DFT results

Mo2RuCoSi2 [Pmmm], +2.4% biaxial strain in the (001) plane, other dimensions held / BLYP / D(E) averaged from about 0.2 eV below to about 0.2 eV above E$_F$: 0.706 states/eV per atom
Sc3In2AlN6 [C2/m], +3% biaxial strain in the (001) plane, other dimensions held / PBE / reciprocal of the direction-averaged inverse hole effective mass: 0.612 m0 / strain energy: 26.78 meV atom⁻¹ / mean biaxial stress (tension positive): 11.77 GPa
KBiHf$_2$O$_6$ [Fm-3m] / r2SCAN+rVV10 / atomic volume: 13.6 Å3/atom
MnPSe$_3$ [C2/m], in the unit cell of MnPS$_3$ / LDA+U / largest local magnetic moment (spin contribution): 4.287 μ_B [measured: unstrained MnPSe3 (layered rhombohedral, R-3): ordered moment 4.666 μB (powder, for Mn, 15 K, neutron magnetic PDF)]
SnCO4 [Cc], +1% biaxial strain in the (001) plane / LAK / computed direct band gap: 3.203 eV
YTaO4 [P-4m2] / PBEsol / computed direct band gap: 2.790 eV [measured: YTaO4 (C2/c): band gap 5.0 eV (transmittance)]
ordered Sn$_{0.25}$Ge$_{0.25}$Si$_{0.5}$O$_2$ [Pm] / rigid-ion Morse (force field) / atomic volume: 9.5 Å3/atom
GaSe, isolated sheet / PBEsol / electron effective mass: 0.15 m0
Sb$_2$Se$_2$Te [R3m], biaxial ε$_∥$ = -1.5%, (0001) plane / PBE+D3(BJ) / strain energy: 3.487 meV atom⁻¹ / mean biaxial stress (tension positive): -1.341 GPa
Mg2Si [Fm-3m] / PW91 / atomic volume: 21.8 Å3/atom [measured: volume 21.22 Å³/atom (diffraction)]
GeSi$_6$ [R3m], biaxial ε$_∥$ = +2%, (0001) plane / LDA (remark: doubtful: a label or description may not fit the structure that was computed) / electron effective mass: 0.29 m0
trigonal Se [P3121] / PBE (remark: doubtful: it relaxed to a cell whose proportions differ from the given one's by over 8%) / atomic volume: 26.4 Å3/atom [measured: volume 27.10 Å³/atom (diffraction)]